Computed values

I-site Se (Se_I) in orthorhombic AlNaAsI (Fmmm) (12.5% Se-doped, at a (010) biaxial strain of +1% (ordered structure's axes)) was studied in AM05, where its computed maximum gap around the Fermi energy equals 1.126 eV and its computed energy separation between the highest filled and lowest empty states equals 0.000 eV.
A neutral As vacancy (site 2 of 5) in In6PAs5 (Cm) (36-atom cell) was studied in DFT (LDA), where its computed maximum gap around the Fermi energy equals 0.315 eV and its computed energy separation between the highest filled and lowest empty states equals 0.000 eV.
Within DFT-PBEsol, monoclinic Ge2N2O (Cm) is found to have a computed maximum gap around the Fermi energy of 2.440 eV and a computed energy separation between the highest filled and lowest empty states of 2.440 eV.
Within WC, HfZr3O8 (I-42m) is found to have a computed maximum gap around the Fermi energy of 4.024 eV and a computed energy separation between the highest filled and lowest empty states of 4.024 eV.
Neutral Se on the Mo site (Se_Mo) in a sheet of molybdenum diselenide (36-site supercell) was studied in DFT-HSE06 (remark: doubtful), where its computed maximum gap around the Fermi energy equals 0.695 eV.
Within PBE+D3, a neutral Mg self-interstitial (Mg_i) in orthorhombic magnesium silicon nitride (Pna2_1) (32-site supercell) is found to have a computed maximum gap around the Fermi energy of 1.732 eV and a computed energy separation between the highest filled and lowest empty states of 1.732 eV. Experiment gives undoped MgSiN2 (Pna21) a band gap of 5.6 eV (X-ray emission and absorption).
Within DFT-r2SCAN, a neutral Li interstitial (Li_i) in monoclinic yttrium niobate (P2_1) (24-site supercell) is found to have a computed maximum gap around the Fermi energy of 2.708 eV and a computed energy separation between the highest filled and lowest empty states of 0.249 eV. In experiments on undoped YNbO4 (monoclinic fergusonite, C2/c), the band gap is 4.56 eV (powder, 300 K, diffuse reflectance).
A neutral In-on-Sc antisite in ScInAl2N4 (P3m1) (32-atom cell) was studied in DFT-HSE06, where its computed maximum gap around the Fermi energy equals 2.578 eV and its computed energy separation between the highest filled and lowest empty states equals 2.578 eV.
mullite-type Al4Bi2O9 was studied in HSE06@PBE, where its computed maximum gap around the Fermi energy equals 4.049 eV and its computed energy separation between the highest filled and lowest empty states equals 4.049 eV.
Within DFT-HSE06, an atomically thin sheet of Sb2SeTe2 is found to have a computed maximum gap around the Fermi energy of 1.198 eV and a computed energy separation between the highest filled and lowest empty states of 1.198 eV.
Within DFT-PBEsol, Al substituting for Si in TiSiO4 (F-43m) (25% Al) is found to have a computed maximum gap around the Fermi energy of 4.062 eV and a computed energy separation between the highest filled and lowest empty states of 0.000 eV.
Within DFT-r2SCAN, neutral Si on the Mg site (Si_Mg) in orthorhombic ZnMgSiO4 (Imma) (28-site supercell) is found to have a computed maximum gap around the Fermi energy of 1.822 eV and a computed energy separation between the highest filled and lowest empty states of 1.292 eV.
As-site P (P_As) (site 1 of 4) in monoclinic ordered AlAs0.8Sb0.2 (Cm) (1 out of 12) was studied in HSE06@PBE, where its computed maximum gap around the Fermi energy equals 1.224 eV and its computed energy separation between the highest filled and lowest empty states equals 1.224 eV.
Within HSE06@PBE, La3YO6 (P3m1) is found to have a computed maximum gap around the Fermi energy of 5.643 eV and a computed energy separation between the highest filled and lowest empty states of 5.643 eV.
Within vdW-DF, tetragonal NbK3O8 (I-42m) is found to have a computed maximum gap around the Fermi energy of 2.776 eV and a computed energy separation between the highest filled and lowest empty states of 2.776 eV.
Within DFT-PBE, a neutral Sn self-interstitial (Sn_i) in rhombohedral ordered Sn0.2Si0.8C (R3m) (30-site supercell) is found to have a computed maximum gap around the Fermi energy of 0.637 eV and a computed energy separation between the highest filled and lowest empty states of 0.637 eV.